Calculated properties

1. Sn$_{2}$GeSi (space group R3m), -1.2% uniaxial strain along [11-20]: PET-MAD-S 1.6 (machine-learned potential) mean atomic volume 28.0 Å³ per atom
2. SnTiPb$_{2}$O$_{6}$ (space group Fm-3m), -1% uniaxial strain along [110]: DFT (PBEsol) mean atomic volume 12.7 Å³ per atom
3. Sn$_{2}$Cu$_{3}$Ag$_{2}$Pd (space group Pm): DFT (PBE) mean atomic volume 16.6 Å³ per atom
4. CdO (space group Fm-3m): DFT (LDA) mean atomic volume 12.5 Å³ per atom [observed: volume = 12.94 Å³/atom (diffraction)]